Lattice constant c: theory against experiment

### CeAuSb2 (P4/nmm)
| source | value | notes |
|---|---|---|
| DFT (PBEsol) | 9.838 Å | calculated |
| lab | 10.318 Å | tetragonal, high-temperature parent phase, 7 K, synchrotron powder XRD |
| lab | 10.306 Å | tetragonal, SDW A phase, single crystal, 1.7 K, time-of-flight neutron diffraction |

### ScFe6Ge6 (P6/mmm)
| source | value | notes |
|---|---|---|
| DFT (PBE) | 8.084 Å | calculated |
| lab | 8.04 Å | 300 K, powder neutron diffraction |

### MnSb (P63/mmc)
| source | value | notes |
|---|---|---|
| DFT (PBEsol) | 5.458 Å | calculated |
| lab | 5.78 Å | NiAs type, composition may deviate from nominal |
| lab | 5.784 Å | NiAs type |

### KLi6TaO6 (R-3m)
| source | value | notes |
|---|---|---|
| DFT (r2SCAN) | 7.188 Å | calculated |
| lab | 7.212 Å | experiment |